DFT results

As4CuSi2Tl (space group I-4) by HSE => calculated band gap 0.78 eV
AuGeSc2Te5 (space group P2/m) by r²SCAN+rVV10 => calculated band gap 0.48 eV
NbO5V (space group Pmn21) by r²SCAN+D4 => calculated band gap 2.10 eV
CI5Y4 (space group C2/m) by r²SCAN+rVV10 => calculated band gap 0.00 eV
CaAsO2Cl (space group P21/m) by r²SCAN => calculated band gap 3.97 eV
Br4Hg7 (space group C2/m) by r²SCAN+D4 => calculated band gap 0.74 eV
AgCuS4Sb2 (space group Pmn21) by DD-r²SCANH with spin-orbit coupling => calculated band gap 1.54 eV
Ac2CuRbSe3Te (space group R3m) by HSE => calculated band gap 2.09 eV
B2GaMg2 (space group P63/mmc) by r²SCAN => calculated band gap 0.00 eV
beta-gallium monoselenide by DD-r²SCANH with spin-orbit coupling => calculated band gap 2.25 eV; vs experiment: band gap 2.0 eV
BaZnAlI7 (space group P1) by HSE => calculated band gap 4.13 eV
LiCuAl2 (space group Cmmm) by r²SCAN => calculated band gap 0.00 eV
Ca2Ge (space group Pnma) by HSE => calculated band gap 0.74 eV
AcLiSSb2 (space group P4/nmm) by r²SCAN+rVV10 => calculated band gap 0.00 eV
CuGaGe2P4 (space group I-4) by HSE => calculated band gap 1.39 eV
Ca3Zr2TiO9 (space group P3c1) by HSE => calculated band gap 5.17 eV
AgCa2O6Re (space group P21/c) by r²SCAN => calculated band gap 1.31 eV
B2CScZr (space group R3m) by r²SCAN => calculated band gap 0.00 eV
KCaH3 (space group Pnma) by HSE => calculated band gap 4.52 eV
KZn(SO4)Cl (space group P4/n) by r²SCAN => calculated band gap 5.24 eV
BGaO4Sn (space group Pmc21) by HSE => calculated band gap 3.75 eV
NaO6TeV (space group P3) by HSE => calculated band gap 3.20 eV
1T-platinum(IV) selenide by HSE => calculated band gap 0.17 eV; vs experiment: PtSe2 (1T, P-3m1): band gap 0.62 eV (film, bilayer, scanning tunneling spectroscopy)
Br6CaCdMg (space group P312) by r²SCAN+rVV10 => calculated band gap 3.96 eV